Calculations on orthorhombic AuPdIn8 in C222 with DFT (PBEsol) yield an atomic volume of 24.0 Å^3/atom.
With DFT (PBEsol), we obtain for Mo in Im-3m (at 1.5 GPa) an atomic volume of 15.2 Å^3/atom. Measurements on Mo (Im-3m) at ambient pressure find a volume of 15.58 Å³/atom (diffraction).